Calculated properties

With DFT-PBEsol, we obtain for AlB2-type ZrB2 in P6/mmm a compression modulus of 251 GPa. When it is measured, the bulk modulus is 218 GPa.
Calculations on B1 silver monobromide with PET-OMAD-S (machine-learned potential) yield a compression modulus of 51 GPa. In the lab, it shows a bulk modulus of 40.6 GPa (rock salt, 298 K, adiabatic, ultrasonic pulse).
Calculations on aluminum monophosphide (AlP) in I-4m2 with DFT-PBEsol yield a compression modulus of 87 GPa. Experimentally, AlP (F-43m) has a bulk modulus of 95 GPa.
With DFT-PBEsol, we obtain for fluorite-type platinum dialuminide a compression modulus of 140 GPa.
Calculations on ScGaAlN3 in I4mm with DFT-PBEsol yield a compression modulus of 223 GPa.
Calculations on Zn3CdS4 in P-43m with DFT-PBEsol yield a compression modulus of 74 GPa.
With DFT-PBEsol, we obtain for Heusler ZrCu2Al in Fm-3m a compression modulus of 142 GPa.
Calculations on δ′-Al3Li with DFT-PBE yield a compression modulus of 64 GPa.
Calculations on CaLa in P4/mmm with PET-OMAD-S (machine-learned potential) yield a compression modulus of 20 GPa.
Calculations on CuRuW2 in I4/mmm with DFT-PBEsol yield a compression modulus of 290 GPa.
With DFT-PBEsol, we obtain for wurtzite ZnO in P63mc (+3.6% biaxial strain in the (0001) plane) a compression modulus of 123 GPa. In the lab, unstrained ZnO (P63mc) shows a bulk modulus of 144 GPa.
Calculations on hexagonal tantalum diboride with PET-OMat-S (machine-learned potential) yield a compression modulus of 292 GPa. Measurements on it find a bulk modulus of 336.3 GPa (AlB2-type hexagonal, powder, equation of state from high-pressure X-ray diffraction).
With PET-OMAD-S (machine-learned potential), we obtain for L12 Pt3Y in Pm-3m a compression modulus of 178 GPa.
With DFT-r2SCAN, we obtain for Al2AuCo in Fm-3m a compression modulus of 168 GPa.
Calculations on rock-salt zirconium(III) nitride in Fm-3m (under 2.5 GPa pressure) with PET-OMAD-S (machine-learned potential) yield a compression modulus of 254 GPa. When ZrN (Fm-3m) at ambient pressure is measured, the bulk modulus is 216 GPa (single crystal, from measured single-crystal elastic constants).
With optB88-vdW, we obtain for GaN2Y in P-4m2 a compression modulus of 127 GPa.
Calculations on Tl in Im-3m with DFT (LDA) yield a compression modulus of 44 GPa. Experiment gives Tl (P63/mmc) a bulk modulus of 35.9 GPa (298 K, isothermal).
With DFT-PBE, we obtain for ordered Cs0.25K0.75Br in Pm-3m a compression modulus of 13 GPa.
With MACE-MPA-0 (machine-learned potential), we obtain for Mo2Ti in P-3m1 a compression modulus of 210 GPa.
With DFT (LDA), we obtain for TaTiC2 in P4/mmm a compression modulus of 325 GPa.
Calculations on cristobalite-type boron orthophosphate in I-4 ((100) in-plane biaxial strain of +2%) with DFT-PBEsol yield a compression modulus of 50 GPa. In experiments on BPO4 (I-4), the bulk modulus is 56 GPa (powder, high-pressure X-ray diffraction).
With DFT-PBEsol, we obtain for In2AlPSb2 in I-4m2 a compression modulus of 53 GPa.
Calculations on Al2NP in R3m with PET-MAD-S 1.6+D3(BJ) (machine-learned potential) yield a compression modulus of 124 GPa.
With DFT-PBEsol, we obtain for zinc-blende magnesium telluride a compression modulus of 36 GPa.